DFT results

PET-OMat-S (machine-learned potential) predicts that the (10-10) surface of CaLa2Ag6 (P6/mmm) (14.3 Å film) has a surface energy of 0.8 J m⁻².
DFT (r2SCAN) predicts that Zr on the Sn site in kesterite-type SnZnCu2Se4 (site fraction 1/5) has a unit-cell edge length a of 5.696 Å, a c of 11.39 Å, an average of the 4 shortest interatomic distances from the doping site of 2.561 Å and an atomic volume change ΔΩ/Ω_0 of -0.012 %.
PET-OMat-S (machine-learned potential) predicts that Ti on the vanadium site (4-fold site) in V3C2 (#63) (site fraction 1/18) has a ΔE_sub of -0.1 eV.
DFT-PBEsol predicts that FeSr2AsO6 (#87) (remark: not the ground state) has a unit-cell edge length a of 5.424 Å and a c of 7.711 Å.
hybrid DFT (HSE06) gives the VTi2C3(100) surface (#139) (9.0 Å thick layer) an E_vac − E_F of 4.0 eV.
optPBE-vdW gives the Sn2CuAs3(010) surface (#9) (6.2 Å thick layer) (remark: doubtful) an E_vac − E_F of 4.9 eV.
hybrid DFT (HSE06) predicts that Ga7Ni3 (#229) has a density of electronic states g(E) within roughly 0.4 eV on either side of the Fermi level of 0.192 states/eV per atom.
DFT (r2SCAN) gives the (010) surface of Y6Bi5Te (C2/m) (6.6 Å film) a density of electronic states g(E) within roughly 0.2 eV on either side of the Fermi level of 0.494 states/eV per atom.
mTASK predicts that neutral Zr on the Hf site in TiZr3Hf3N8 (#166) (cell size N_atoms = 30) has a density of electronic states g(E) within roughly 0.4 eV on either side of the Fermi level of 0.198 states/eV per atom.
DFT-PBEsol gives a neutral missing Sn atom in SnZnTi6 (#200) (cell size N_atoms = 32) a density of electronic states g(E) within roughly 0.4 eV on either side of the Fermi level of 1.338 states/eV per atom.
r2SCAN+rVV10 predicts that a neutral missing Fe atom (site 1 of 3) in NiFe7 (#139) (32-atom cell, Fe-rich growth conditions) has a defect formation energy of 1.7 eV.
DFT (r2SCAN) predicts that a neutral missing Zn atom in GaZn2Y3 (#164) (cell size N_atoms = 36) has a density of electronic states g(E) within roughly 0.4 eV on either side of the Fermi level of 0.713 states/eV per atom.
DFT (r2SCAN) gives the (11-20) surface of SrFeO6I (P312) (7.8 Å film) (remark: not the ground state; doubtful: two programs disagree under PBEsol) a maximum atom-resolved spin moment of 2.883 μB.
DFT (r2SCAN) gives Bi substituting for Cd in Cu2CdSiSe4 (Pmn21) (1 in 4) a unit-cell edge length a of 8.138 Å, a cell parameter along the b axis of 6.791 Å, a c of 6.609 Å, an average of the 4 shortest interatomic distances from the doping site of 2.946 Å and an atomic volume change ΔΩ/Ω_0 of 1.855 %.
DFT-PBEsol gives the (10-10) surface of WTi2O6 (P-31m) (4.3 Å film) (remark: doubtful) a surface energy of 1.6 J m⁻².
hybrid DFT (HSE06) gives the CsO3Br(11-20) surface (#160) (12.9 Å thick layer) a CBM depth below vacuum of 1.3 eV.
r2SCAN+rVV10 predicts that neutral Si on the Fe site (site 1 of 2) in Fe2LaSi (#160) (32-site supercell, all Δμ = 0 relative to the elemental phases) has a defect formation energy of -1.2 eV.
HISS predicts that MoNaKO2F4 (#129) has a calculated direct band gap of 4.292 eV.
OFR2 predicts that CdMg2S2Se (#36) has a direction-averaged hole mass m_h (harmonic mean) of 0.653 m0.
hybrid DFT (HSE06) gives a neutral Si vacancy (next to 1 Ge, 1 Nb, 4 Si and 4 W) in NbWGe2Si2 (P4mm) (24-atom cell, from the pure elements) (remark: doubtful: it includes the strain energy of another functional's geometry) a defect formation energy of 3.4 eV.
DFT-PBEsol gives the ZnMnF4(010) surface (#14) (9.6 Å thick layer) (remark: not the ground state) an IP of 5.7 eV.
DFT (r2SCAN) predicts that a neutral missing O atom (site 1 of 2) in MoSr3O6 (#148) (40-site supercell, all Δμ = 0 relative to the elemental phases) has a defect formation energy of 5.4 eV.
DFT (r2SCAN) gives Cl on the P site (site 1 of 3) in tetragonal Zn3P2 (site fraction 1/16) a calculated max. energy gap near E_F of 0.463 eV and a calculated occupied-unoccupied gap of 0.000 eV. When undoped Zn3P2 (tetragonal, P42/nmc) is measured, the band gap is 1.5 eV (direct).
hybrid DFT (HSE06) predicts that the AlIn3As2Sb2(11-20) surface (#156) (4.4 Å thick layer) (remark: doubtful: it includes the strain energy of another functional's geometry) has a surface energy of 0.3 J m⁻².
DD-RSH-CAM gives W on the Sn site in 1T-SnS2 (site fraction 1/9) a calculated max. energy gap near E_F of 1.204 eV, a calculated occupied-unoccupied gap of 1.204 eV, a total spin magnetic moment of the cell of 1.999 μB and a maximum atom-resolved spin moment of 1.416 μB. Measurements on undoped SnS2 (2H polytype, hexagonal layered, P-3m1) find a band gap of 2.25 eV (single crystal, 300 K, FTIR optical absorption).
DFT-PBEsol gives a neutral missing Sr atom in Ga4ZnAu3Sr2 (#115) (cell size N_atoms = 40) a density of electronic states g(E) within roughly 0.4 eV on either side of the Fermi level of 0.469 states/eV per atom.
DFT-PBEsol predicts that a neutral K vacancy in CsKCdSn (Amm2) (32-atom cell, from the pure elements) has a defect formation energy of 1.0 eV.
DFT (LDA) predicts that the Sn5GaMg4(110) surface (#123) (9.4 Å thick layer) has an E_vac − E_F of 4.2 eV.
DFT (r2SCAN) gives a neutral Cl vacancy in K2PdF3Cl (Amm2) (28-atom cell, from the pure elements) a defect formation energy of 2.4 eV.
HSE06+D3(BJ) predicts that Sb on the Se site (site 1 of 4) in MoTaS2Se2 (#156) (site fraction 1/12) has a density of electronic states g(E) within roughly 0.4 eV on either side of the Fermi level of 0.434 states/eV per atom.
DFT-PBEsol predicts that the RhRuZrMg(110) surface (#216) (4.5 Å thick layer) has a surface energy of 2.0 J m⁻².
vdW-DF-cx gives AgNa2PO4 (#121) a calculated max. energy gap near E_F of 1.793 eV and a calculated occupied-unoccupied gap of 1.793 eV.